Crystal; Symmetry; System; Theory; Remark; Mean atomic volume [Å³ per atom]; experiment
1T-TiSe2; -; at 3 GPa; GFN1-xTB (tight binding); doubtful: it relaxed to a cell whose proportions differ from the given one's by over 8%; 18.6; TiSe2 (P-3m1) at ambient pressure: volume = 21.60 Å³/atom (diffraction)
rock-salt ZrN; Fm-3m; -; PBE; -; 12.1; volume = 11.99 Å³/atom (diffraction)
PbSn4SeTe4; I4/mmm; -1% biaxial strain in the (001) plane; LDA; -; 29.3; -
Y2ScGaN4; R-3m; -; PBE; -; 12.7; -
MgGeN2; R-3m; +2% biaxial strain in the (0001) plane; vdW-DF-C09; -; 10.1; -
HfZr2SiO8; C2/m; -; PBEsol; -; 11.3; -
SrAl2SnO6; I-42m; -; PBEsol; -; 10.3; -
AuAlO3; C2/c; -; PBE; -; 12.0; -
Sn2CSi; P3m1; -; PBE; -; 21.9; -
cubic perovskite YAlO3; Pm-3m; -; r2SCAN; -; 10.0; YAlO3 (P63/mmc): volume = 12.34 Å³/atom (diffraction)
SnMoS4; Imma; -; PBE; -; 23.3; -
Cu2HgBr4; I-42m; -; LDA; -; 24.9; -